Calculated properties

B20 NiSi (P213), +1.2% uniaxial strain along [111] | r2SCAN meta-GGA (remark: without LO-TO splitting) | ω_max(Γ) 387 cm-1; vs measured: NiSi (Pnma): highest zone-centre phonon = 398 cm⁻¹ (film, Raman scattering at room temperature)
Ag2 O4 Rb2 Th1 (C2/m) | r2SCAN meta-GGA (remark: without LO-TO splitting) | ω_max(Γ) 624 cm-1
vanadium monoxide (P4/nmm) | HSEsol (remark: without LO-TO splitting) | ω_max(Γ) 536 cm-1
Al1 K1 O4 Sn1 (I-4) | DFT (PBEsol) (remark: without LO-TO splitting) | ω_max(Γ) 812 cm-1
BaLaAgO4 (I4mm) | HSE06 hybrid DFT (remark: without LO-TO splitting) | ω_max(Γ) 679 cm-1
Nb1 Pt2 (Fd-3m), using the NbCo2 cell parameters | SG4 (remark: without LO-TO splitting) | ω_max(Γ) 513 cm-1
Cu1 In4 S1 Sb4 (R3m) | PET-OMat-S (machine-learned potential) (remark: without LO-TO splitting) | ω_max(Γ) 287 cm-1
LaAgBi2 (P4/nmm) | PET-OMat-S (machine-learned potential) (remark: without LO-TO splitting) | ω_max(Γ) 117 cm-1
Cu2 Mg2 Y1 (I4/mmm) | r2SCAN meta-GGA (remark: without LO-TO splitting) | ω_max(Γ) 331 cm-1
TiMo2N (P4/nmm) | HSE06 hybrid DFT (remark: without LO-TO splitting) | ω_max(Γ) 652 cm-1
Na3InI2Cl4 (P-1), +3% biaxial strain in the (001) plane, other dimensions held | HSE06 hybrid DFT (remark: without LO-TO splitting) | ω_max(Γ) 214 cm-1
Nb1 P4 Ta2 W1 (P-6m2) | DFT (PBEsol) (remark: without LO-TO splitting) | ω_max(Γ) 434 cm-1
Hg2ZnSeTe2 (Imm2), -3.6% uniaxial strain along [100] | r2SCAN meta-GGA (remark: without LO-TO splitting) | ω_max(Γ) 184 cm-1
VMnGa (I4mm), +1.5% uniaxial strain along [001] | DFT (PBEsol) (remark: without LO-TO splitting) | ω_max(Γ) 346 cm-1
Ag2 Zn3 (R-3m) | PET-MAD-S 1.6 (machine-learned potential) (remark: without LO-TO splitting) | ω_max(Γ) 163 cm-1
MgZn3Se2Te2 (P3m1), -3.6% biaxial strain in the (0001) plane, other dimensions held | DFT (PBEsol) (remark: without LO-TO splitting) | ω_max(Γ) 336 cm-1
Mn1 Ta3 (Cmmm), using the W3Mn cell parameters | HSE06 hybrid DFT (remark: without LO-TO splitting) | ω_max(Γ) 260 cm-1
O1 V2 (P-3m1) | DFT-LDA (remark: without LO-TO splitting) | ω_max(Γ) 529 cm-1
Al3 Ga1 P4 (P3m1) | DFT (PBEsol) (remark: without LO-TO splitting) | ω_max(Γ) 457 cm-1
Mn3ZnC (Pm-3m), -2.4% biaxial strain in the (110) plane | HSE06 hybrid DFT (remark: without LO-TO splitting) | ω_max(Γ) 699 cm-1
Ag3 S2 Ta1 Te2 (C2) | r2SCAN meta-GGA (remark: without LO-TO splitting) | ω_max(Γ) 396 cm-1
alpha-Bi2SeO5, -0.8% isotropic strain within the (100) plane | rVV10 (remark: without LO-TO splitting) | ω_max(Γ) 745 cm-1
rock-salt InN (Fm-3m), -1% uniaxial strain along [111] | DFT-LDA (remark: without LO-TO splitting) | ω_max(Γ) 296 cm-1; vs measured: InN (F-43m): highest zone-centre phonon = 457 cm⁻¹ (film, Raman scattering)
Mo1 Sn1 W1 (I4/mmm), under an applied pressure of 3 GPa | HSE06 hybrid DFT (remark: without LO-TO splitting) | ω_max(Γ) 269 cm-1